When TiHfMnO$_{5}$ (space group Cmc2$_{1}$, #36) is calculated with DFT-PBE, the E$_{form}$ is -2.76 eV/atom.

When Ce2Mg3Al7C8 (space group P3m1) is calculated with DFT (r2SCAN), the largest local moment is 0.47 μ_B, the saturation magnetization is 0.05 T and the abs(P(E$_{F}$)) is 52 %.

We ran DFT (r2SCAN) on AlBe$_{5}$ (space group F-43m, #216) and found that its net magnetic moment μ is 0.00 μB/atom.

When Sb$_{2}$O$_{3}$ (space group F-43m, #216) is calculated with DFT-PBE, the net magnetic moment μ is 0.00 μB/atom.

When ZrLaPN$_{4}$ (space group Cmcm, #63) is calculated with r2SCAN+rVV10, the net magnetic moment μ is 0.00 μB/atom.

We ran DFT (r2SCAN) on Sn$_{2}$InCsTe$_{6}$ (space group P1, #1) and found that its E$_{form}$ is -0.50 eV/atom.

When Mo$_{3}$As (space group Pm-3n, #223) is calculated with DFT (r2SCAN), the net magnetic moment μ is 0.00 μB/atom.

We ran DFT-PBE on SnO (space group R-3) and found that its atomic volume is 23.0 Å3/atom. In the lab, SnO (P4/nmm) shows a volume of 17.46 Å³/atom (diffraction).

When ZnSmSi (space group P6$_{3}$/mmc, #194) is calculated with the free ion's multiplets, the theoretical free-ion effective moment per f ion at 300 K is 1.6 μ_B.

We ran DFT-PBE on AuVO4 (space group P42/m) and found that its atomic volume is 18.8 Å3/atom.

We ran r2SCAN+U on CoLi$_{4}$O$_{4}$ (space group Cmcm, #63) and found that its net magnetic moment μ is 0.00 μB/atom.

When AgYB$_{4}$S$_{8}$ (space group C2, #5) is calculated with DFT (r2SCAN), the atomic volume is 17.3 Å3/atom.

We ran r2SCAN+U on V7O15 (space group P-1) (remark: the magnetic order is undecided) and found that its largest local moment is 1.41 μ_B, its saturation magnetization is 0.11 T and its magnetic energy difference ΔE = E$_{other}$ − E$_{FM}$ (lowest-energy other order) is -3 meV per magnetic atom.

When Os$_{7}$U$_{4}$Si$_{6}$ (space group Im-3m, #229) is calculated with PET-OMat, quasi-harmonic to first order (on a structure that the potential relaxed and DFT didn't), the average linear thermal expansion coefficient at 300 K (machine-learning potential) is 6.7 ×10⁻⁶ K⁻¹, the average linear CTE (300–1000 K, MLIP) is 7.1 ×10⁻⁶ K⁻¹, the mean Grüneisen constant at 300 K using a machine-learned force field is 1.81, the lattice thermal expansion coefficient (1/a)(da/dT) at 300 K with an ML potential is 6.7 ×10⁻⁶ K⁻¹, the b-axis CTE at 300 K (ML potential) is 6.7 ×10⁻⁶ K⁻¹ and the axial thermal expansivity (1/c)(dc/dT) at 300 K from an ML potential is 6.7 ×10⁻⁶ K⁻¹.

When AuCuLi$_{2}$O$_{4}$ (space group P4$_{2}$/mnm, #136) is calculated with DFT (r2SCAN), the net magnetic moment μ is 0.00 μB/atom.

When Ru$_{2}$MgP$_{2}$ (space group I4/mmm, #139) is calculated with DFT-PBE, the E$_{form}$ is -0.67 eV/atom.